## SnPtRhSc (space group I-4m2), +1.5% isotropic strain within the (110) plane
r2SCAN meta-GGA results
lattice constant a: 4.235 Å
lattice constant c: 7.710 Å
density: 11.09 g/cm³
mean distance to the nearest neighbour: 2.864 Å
shortest distance from Sc to its first shell of neighbours: 2.864 Å
longest distance from Sc to its first shell of neighbours: 3.030 Å

## C₁₂H₁₀CuN₁₂ (space group P-1), -0.75% isotropic strain within the (001) plane
PBE0-1/3 results
magnetic moment: 0.03 μB/atom

## AuSbTe₂ (space group Amm2)
WC results
density of states within about 0.2 eV of the Fermi level: 0.416 states/eV per atom
mean Fermi velocity: 8.541 10⁵ m/s

## ordered GaAs₀.₂Sb₀.₈ (space group I-4)
DFT (PBEsol) results
lowest optical phonon at the zone centre (negative if imaginary): 67.74 cm⁻¹

## LuInO3 (space group Cmc21)
r²SCAN+D3(BJ) results
volume: 13.3 Å³/atom

## Hf₃S₅Se (space group R3)
HSE06 hybrid DFT results
calculated band gap: 1.73 eV
measured: Hf3S5Se (alloy, P-3m1): band gap 1.73 eV (300 K, optical absorption edge)

## MnB₄ (space group Immm), ↑↑ spin arrangement
BEEF-vdW results
magnetic moment: 0.11 μB/atom

## Al₄CO₄ (space group Cmc2₁), uniaxial strain ε = -0.5% along [100]
HSE06+BSE results
median energy of the optical transitions: 8.565 eV

## Ni₃W (space group P6₃/mmc), +3.6% (11-20) biaxial strain, out-of-plane dimension fixed
DFT (PBEsol) results
reflectance at 589 nm: 67.63 %
refractive index at 589 nm: 4.370
extinction coefficient at 589 nm: 5.017
refractive index at 193 nm: 1.067
extinction coefficient at 193 nm: 1.988

## AuCs₅O₂Se (space group P4/mmm)
DFT (PBEsol) results
elastic constant C33: 52.66 GPa
elastic constant C44: 5.09 GPa
median energy of the optical transitions: 5.824 eV
Poisson's ratio (Hill average): 0.332
longitudinal speed of sound in a polycrystal: 2.577 km/s
transverse speed of sound in a polycrystal: 1.291 km/s

## SbB₂NAs₂ (space group Imm2), at 3 GPa
vdW-DF-C09 results
density of states within about 0.2 eV of the Fermi level: 0.234 states/eV per atom

## C₄F₆ (space group R-3m), at 6 GPa
M08-SO results
calculated band gap: 10.51 eV

## NiPdPt₂Co₂ (space group P4mm)
DFT (PBEsol) results
formation energy: -0.04 eV/atom

## ordered GaTe₀.₅Se₀.₅ (space group P-3m1)
PET-OMAD-S+D3(BJ) (machine-learned potential) results
shear modulus (Hill average): 21.91 GPa
Young's modulus (Hill average): 54.73 GPa
elastic constant C11: 86.45 GPa
elastic constant C12: 25.58 GPa
elastic constant C13: 14.79 GPa
elastic constant C33: 54.76 GPa

## ordered Si₀.₂₅Ge₀.₇₅ (space group P3m1), +3% isotropic strain within the (0001) plane
r2SCAN meta-GGA results
volume: 23.2 Å³/atom

## cubic perovskite SnPbO₃ (space group Pm-3m)
DFT (PBEsol) results
onset of strong absorption (10 per μm): 3.415 eV
reflectance at 589 nm: 21.35 %
refractive index at 589 nm: 2.718
extinction coefficient at 589 nm: 0.000
refractive index at 193 nm: 1.977
extinction coefficient at 193 nm: 1.857

## AlZnZr₂ (space group Pmmm)
r2SCAN meta-GGA results
transverse speed of sound in a polycrystal: 2.656 km/s
elastic Debye temperature: 333.3 K

## CsRbPdC2 (space group P3m1)
r²SCAN+rVV10 results
calculated smallest direct gap: 1.842 eV

## Hg5ZnS2Te4 (space group P3m1), +2% uniaxial strain along [1-100]
SOGGA results
energy relative to the unstrained cell: 1.381 meV/atom
uniaxial stress, positive in tension: 0.819 GPa

## PbCdCl₆ (space group R-3)
HSE06 hybrid DFT results
volume: 26.7 Å³/atom

## CrNaS₂ (space group P-3m1)
revTPSS results
formation energy: -1.00 eV/atom

## EuAuTeF (space group P4/nmm)
PBEsol+U results
largest spin moment on one atom: 6.744 μB

## SnHf₃ (space group Pm-3m)
vdW-DF-C09 results
density of states within about 0.2 eV of the Fermi level: 0.995 states/eV per atom
mean Fermi velocity: 3.180 10⁵ m/s

## V₈Ge (space group I4/mmm), cell parameters taken from Mn₈Ge
r2SCAN meta-GGA results
density of states within about 0.2 eV of the Fermi level: 0.989 states/eV per atom

## Tl2SnF6 (space group Fm-3m)
DFT (PBEsol) results
formation energy: -2.20 eV/atom

## BaEu4Y4 (space group I4/mmm)
PET-OMat-S (machine-learned potential) results
remark: without LO-TO splitting
highest zone-center phonon: 107 cm-1

## FeLaCN (space group P4/nmm), at 20 GPa
OFR2 results
density of states within about 0.2 eV of the Fermi level: 0.372 states/eV per atom

## PdGdMg₂ (space group I4/mmm)
LDA+U results
remark: doubtful: it relaxed to a cell whose proportions differ from the given one's by over 8%
magnetic moment: 0.00 μB/atom

## Ni9AuBi2 (space group P4/mmm)
DFT-LDA results
density of states within about 0.4 eV of the Fermi level: 1.353 states/eV per atom
largest spin moment on one atom: 0.000 μB

## YP (space group Cmcm)
HISS results
density of states within about 0.2 eV of the Fermi level: 0.024 states/eV per atom

## Mo₃S₂Se₄ (space group Cm)
r²SCAN+D3(BJ) results
formation energy: -0.85 eV/atom

## Ru₃LaB₂ (space group P6/mmm)
MS-B86bl results
density of states within about 0.2 eV of the Fermi level: 0.687 states/eV per atom